Calculated properties

crystal & symmetry & system & experiment & functional & result \\
\hline
hexagonal WS$_{2}$ (tungsten sulfide) & P6$_{3}$/mmc & in the unit cell of WSe$_{2}$ & WS2 (P63/mmc): Young's modulus = 302.4 GPa (monolayer) & DFT (LDA) & shear modulus (Hill average) 22.17 GPa; Young's modulus (Hill average) 50.74 GPa; elastic constant C11 180.3 GPa; elastic constant C12 39.89 GPa; elastic constant C13 -5.71 GPa \\
tetragonal Ni$_{2}$Fe$_{2}$N (nickel iron nitride) & P4/mmm & - & - & MACE-MPA-0 (machine-learned potential) & shear modulus (Hill average) 87.59 GPa; Young's modulus (Hill average) 226.0 GPa; elastic constant C11 261.6 GPa; elastic constant C12 110.7 GPa; elastic constant C13 120.9 GPa; elastic constant C33 429.6 GPa \\
rhombohedral ordered In$_{0.8}$Ga$_{0.2}$Sb$_{0.4}$As$_{0.6}$ & R3m & - & - & PET-OMat-S (machine-learned potential) & shear modulus (Hill average) 23.23 GPa; Young's modulus (Hill average) 59.24 GPa; elastic constant C11 78.40 GPa; elastic constant C12 29.24 GPa; elastic constant C13 23.07 GPa; elastic constant C33 87.34 GPa \\
tetragonal La$_{2}$FeSiO$_{6}$ & P4/mmm & - & - & MACE-MPA-0 (machine-learned potential) & shear modulus (Hill average) 62.42 GPa; Young's modulus (Hill average) 167.0 GPa; elastic constant C11 271.3 GPa; elastic constant C12 120.6 GPa; elastic constant C13 121.8 GPa; elastic constant C33 274.5 GPa \\
trigonal TaHfN (tantalum hafnium nitride) & P31m & - & - & PET-OMAD-S (machine-learned potential) & shear modulus (Hill average) 118.0 GPa; Young's modulus (Hill average) 300.1 GPa; elastic constant C11 363.9 GPa; elastic constant C12 132.6 GPa; elastic constant C13 150.0 GPa; elastic constant C33 376.1 GPa \\
tetragonal ordered Cs$_{0.5}$Na$_{0.5}$Au & P4/mmm & - & - & PET-OMat-S (machine-learned potential) & shear modulus (Hill average) 9.12 GPa; Young's modulus (Hill average) 22.94 GPa; elastic constant C11 24.62 GPa; elastic constant C12 10.62 GPa; elastic constant C13 7.19 GPa; elastic constant C33 46.07 GPa \\
tetragonal CoPtPd$_{2}$Ni$_{4}$ intermetallic & P4mm & - & - & EAM (force field) & shear modulus (Hill average) 60.43 GPa; Young's modulus (Hill average) 163.7 GPa; elastic constant C11 239.9 GPa; elastic constant C12 162.5 GPa; elastic constant C13 166.6 GPa; elastic constant C33 219.0 GPa \\
tetragonal CuCo$_{3}$PtNi$_{3}$ intermetallic & P$\bar{4}$m2 & - & - & MACE-MPA-0 (machine-learned potential) & shear modulus (Hill average) 103.2 GPa; Young's modulus (Hill average) 264.6 GPa; elastic constant C11 295.3 GPa; elastic constant C12 145.9 GPa; elastic constant C13 160.9 GPa; elastic constant C33 297.1 GPa \\
tetragonal LiCu$_{2}$Zn intermetallic & P4/mmm & - & - & SevenNet-l3i5 (machine-learned potential) & shear modulus (Hill average) 30.32 GPa; Young's modulus (Hill average) 81.42 GPa; elastic constant C11 104.5 GPa; elastic constant C12 75.85 GPa; elastic constant C13 75.68 GPa; elastic constant C33 113.0 GPa \\
trigonal Ga$_{3}$PAsSb & P3m1 & - & - & DFT-r2SCAN & shear modulus (Hill average) 42.47 GPa; Young's modulus (Hill average) 105.2 GPa; elastic constant C11 128.0 GPa; elastic constant C12 39.98 GPa; elastic constant C13 31.30 GPa; elastic constant C33 142.5 GPa \\
BaGaBO3Cl2 & P63/m & - & - & SevenNet-l3i5+D3(BJ) (machine-learned potential) & shear modulus (Hill average) 19.00 GPa; Young's modulus (Hill average) 49.70 GPa; elastic constant C11 142.7 GPa; elastic constant C12 63.58 GPa; elastic constant C13 20.83 GPa; elastic constant C33 28.59 GPa \\
monoclinic ordered Sn$_{0.75}$Si$_{0.25}$O$_{2}$ & P2 & - & - & DFT-PBEsol & shear modulus (Hill average) 95.48 GPa; Young's modulus (Hill average) 248.4 GPa; Poisson's ratio (Hill average) 0.301; longitudinal speed of sound in a polycrystal 7.155 km/s; transverse speed of sound in a polycrystal 3.818 km/s \\
rhombohedral AlBPSb & R3m & - & - & PET-OMAD-S (machine-learned potential) & shear modulus (Hill average) 52.26 GPa; Young's modulus (Hill average) 130.6 GPa; elastic constant C11 163.2 GPa; elastic constant C12 51.98 GPa; elastic constant C13 38.05 GPa; elastic constant C33 200.8 GPa \\
cubic Hf$_{3}$NbC$_{4}$ (hafnium niobium carbide) & Pm$\bar{3}$m & - & - & PET-OMat-S (machine-learned potential) & shear modulus (Hill average) 180.0 GPa; Young's modulus (Hill average) 433.6 GPa; elastic constant C11 524.9 GPa; elastic constant C12 104.5 GPa; elastic constant C44 162.2 GPa \\
tetragonal NiAl intermetallic & P4/mmm & in the unit cell of TiAl & NiAl (Pm-3m): shear modulus = 70 GPa (single crystal, aggregate average of measured single-crystal constants); unstrained NiAl (Pm-3m): Young's modulus = 184 GPa (293 K) & EAM (force field) & shear modulus (Hill average) 8.71 GPa; Young's modulus (Hill average) 24.56 GPa; elastic constant C11 68.02 GPa; elastic constant C12 42.13 GPa; elastic constant C13 36.77 GPa; elastic constant C33 48.13 GPa \\
Co5Pt3Ni2 & P4/mmm & - & - & EAM (force field) & shear modulus (Hill average) 60.67 GPa; Young's modulus (Hill average) 165.0 GPa; elastic constant C11 290.7 GPa; elastic constant C12 132.7 GPa; elastic constant C13 178.8 GPa; elastic constant C33 212.9 GPa \\
rhombohedral ordered CdS$_{0.5}$Se$_{0.5}$ & R3m & - & - & DFT-PBEsol & shear modulus (Hill average) 16.41 GPa; Young's modulus (Hill average) 44.91 GPa; elastic constant C11 84.02 GPa; elastic constant C12 45.41 GPa; elastic constant C13 40.67 GPa \\
cubic Sn & Fd$\bar{3}$m & at a pressure of 8 GPa & Sn (I41/amd) at ambient pressure: Young's modulus = 44.3 GPa (298 K); Sn (cubic, Fd-3m) at ambient pressure: C11 = 69 GPa (single crystal); Sn (diamond, Fd-3m) at ambient pressure: C12 = 29 GPa; Sn (gray tin, Fd-3m) at ambient pressure: C44 = 36.2 GPa; Sn (β (tetragonal), I41/amd) at ambient pressure: shear modulus = 20.6 GPa & GFN1-xTB (tight binding) & shear modulus (Hill average) 16.07 GPa; Young's modulus (Hill average) 45.55 GPa; elastic constant C11 102.8 GPa; elastic constant C12 85.95 GPa; elastic constant C44 24.71 GPa \\
trigonal InAuSb$_{2}$ (indium gold antimonide) & P3m1 & - & - & PET-OMat-S (machine-learned potential) & shear modulus (Hill average) 6.70 GPa; Young's modulus (Hill average) 19.10 GPa; elastic constant C11 49.94 GPa; elastic constant C12 38.37 GPa; elastic constant C13 36.08 GPa; elastic constant C33 69.59 GPa \\
InB5N3As3 & Cm & - & - & PET-OMAD-S (machine-learned potential) & shear modulus (Hill average) 82.78 GPa; Young's modulus (Hill average) 206.3 GPa \\
ScGa2AlN4 & Pm & - & - & PET-OMAD-S+D3(BJ) (machine-learned potential) & shear modulus (Hill average) 76.15 GPa; Young's modulus (Hill average) 200.0 GPa \\
trigonal ordered Cd$_{0.5}$Mg$_{0.5}$S$_{0.5}$Se$_{0.5}$ & P3m1 & - & - & PET-OMat-S (machine-learned potential) & shear modulus (Hill average) 16.78 GPa; Young's modulus (Hill average) 45.06 GPa; elastic constant C11 71.52 GPa; elastic constant C12 39.59 GPa; elastic constant C13 32.43 GPa; elastic constant C33 78.43 GPa \\
Li3NbS4 & P-43m & on the lattice of Li3CrS4 & - & BLYP & shear modulus (Hill average) 6.55 GPa; Young's modulus (Hill average) 16.74 GPa; elastic constant C11 32.78 GPa; elastic constant C12 2.41 GPa; elastic constant C44 3.43 GPa \\
cubic LuNiBi intermetallic & F$\bar{4}$3m & in the unit cell of LuNiSb & - & DFT-PBE & shear modulus (Hill average) 60.66 GPa; Young's modulus (Hill average) 154.1 GPa; elastic constant C11 207.5 GPa; elastic constant C12 63.66 GPa; elastic constant C44 54.13 GPa; largest spin moment on one atom 0.000 μB \\